Simulation summary

| Crystal | Symmetry | System | experiment | Theory | Remark | Atomic volume [Å3/atom] |
|---|---|---|---|---|---|---|
| ZrNi5 | Cmmm, orthorhombic | -0.8% axial strain in the [010] direction | - | GGA-PBEsol | - | 12 |
| Cu2NiSiS3Te | Cm, monoclinic | - | - | PET-OMat-S (machine-learned potential) | - | 19 |
| chalcopyrite ZnGeAs2 | - | (110)-plane biaxial strain: +3.6% | unstrained ZnGeAs2 (I-42d): volume 22.40 Å³/atom (diffraction) | GGA-PBEsol | - | 24 |
| Ca2AuCu | P4/mmm, tetragonal | - | - | r²SCAN | - | 23 |
| B19 VPt | Pmma | -1.6% uniaxial strain along [010] | unstrained VPt (P4/mmm): volume 14.08 Å³/atom (diffraction) | r²SCAN+SOC | - | 14 |
| CoNiCuIn | Pmmm, orthorhombic | - | - | r²SCAN | - | 13 |
| Cr2InB2 | Cmmm, orthorhombic | +3% axial strain in the [010] direction | - | r²SCAN | - | 11 |
| Rb4H4TeS3 | Cm, monoclinic | - | - | GGA-PBEsol | - | 25 |
| ordered In0.5Ga0.5P0.5Sb0.5 | Pmm2, orthorhombic | - | - | r²SCAN | - | 27 |
| CaScP | P4/nmm, tetragonal | - | - | OFR2 | - | 22 |
| ordered PbSnSe0.5Te1.5 | R3m, rhombohedral | (0001)-plane biaxial strain: +1% | - | PBEsol0 | - | 31 |
| TiPd7 | Fm-3m, cubic | (001)-plane biaxial strain: +3% | - | r²SCAN+SOC | - | 15 |
| MgLa2N2 | Fmmm | - | - | r²SCAN | - | 20 |
| rock-salt PbSe | Fm-3m, cubic | - | volume 28.45 Å³/atom (120 K, diffraction) | rSCAN | - | 29 |
| AgCuHgSnS4 | I-4, tetragonal | - | - | SCAN+rVV10 | - | 22 |
| ordered W0.5Mo1.5Ta0.5Nb0.5 | Cmm2, orthorhombic | - | - | rev-vdW-DF2 | - | 16 |
| ordered Mg1.5Zn0.5IrSi | P3m1, trigonal | - | - | GGA-PBEsol | - | 16 |
| Al4P3As | R-3m | - | - | GFN1-xTB (tight binding) | - | 17 |
| cubic GaSb | - | - | - | PBE0 | - | 29 |
| CaZrSe2 | P6_3/mmc, hexagonal | - | - | MS1 | - | 23 |
| MoPtAl2 | P4/mmm | -3% biaxial strain in the (001) plane | - | r²SCAN | - | 14 |
| 4H-SiC | P6_3mc, hexagonal | +2.4% axial strain in the [11-20] direction | unstrained SiC (R3m): volume 10.33 Å³/atom (diffraction) | MEAM (force field) | - | 10 |
| 2H-WS2 | P6_3/mmc, hexagonal | +0.75% axial strain in the [11-20] direction | unstrained WS2 (P63/mmc): volume 17.68 Å³/atom (diffraction) | DFT-LDA | - | 17 |
| Sc2S | P6_3mc, hexagonal | - | - | r²SCAN+D3(BJ)-ATM | - | 20 |
| InAl3BiAs3 | Pm, monoclinic | - | - | HSE | - | 26 |
| ordered Mg0.75Hg0.25Te | P-43m, cubic | - | - | r²SCAN | - | 34 |
| MgPbAsP | I2_12_12_1, orthorhombic | - | - | PET-OMat-S (machine-learned potential) | - | 29 |
| WMo2STe3Se2 | Cm | -3% biaxial strain in the (001) plane | - | rVV10 | - | 23 |
| ordered Ba0.5Sr1.5MgAs2 | Cm, monoclinic | +1.5% axial strain in the [001] direction | - | GGA-PBEsol | - | 29 |
| PtAl5 | P-3m1, trigonal | - | - | EAM (force field) | doubtful: it relaxed to a cell whose proportions differ from the given one's by over 8% | 16 |
| KIrSe2 | P-3m1, trigonal | - | - | GGA-PBEsol | - | 23 |
| Cs2K2Mg4SbAs3 | I4mm | - | - | PET-OMat-S (machine-learned potential) | - | 32 |